Computed values

HSE06 hybrid DFT run on Cs₂GeF₆ (cesium hexafluorogermanate) in P-3m1, #164 finished: theoretical electronic band gap = 8.7 eV
r2SCAN meta-GGA run on Zr₂NiPt₅ in P4/mmm, #123 finished: theoretical electronic band gap = 0.0 eV
DD-r²SCANH with spin-orbit coupling run on BeAs₂O₆ in P-31m, #162 finished: theoretical electronic band gap = 6.0 eV
HSE06 hybrid DFT run on LiGeON in Pca2₁, #29 finished: theoretical electronic band gap = 5.1 eV
r2SCAN meta-GGA run on Ag₃CuS₂ in Pmmn, #59 finished: theoretical electronic band gap = 0.5 eV; vs lab value: Ag3CuS2 (I41/amd): optical gap 1.05 eV (at room temperature, by diffuse reflectance, on a powder)
HSE06+D3 run on delafossite AgScO2 in R-3m finished: theoretical electronic band gap = 3.6 eV; vs lab value: optical gap 3.8 eV (powder, diffuse reflectance)
r²SCAN+rVV10 run on PI₃ (phosphorus triiodide) in P6₃cm, #185 finished: theoretical electronic band gap = 2.0 eV
r2SCAN meta-GGA run on AgPbMgF5 in P-1 finished: theoretical electronic band gap = 2.2 eV
r²SCAN+rVV10 run on LaPd₂Pt in P4/mmm, #123 finished: theoretical electronic band gap = 0.0 eV
HSE06 hybrid DFT run on LiGeBO4 in I-4 finished: theoretical electronic band gap = 6.8 eV
HSE06 hybrid DFT run on NbSbO₄ in C2/c, #15 finished: theoretical electronic band gap = 2.6 eV; vs lab value: NbSbO4 (Pna21): band gap 3.1 eV (powder)
r2SCAN meta-GGA run on Tl₂FeIF₄ in P2₁/c, #14 finished: theoretical electronic band gap = 0.4 eV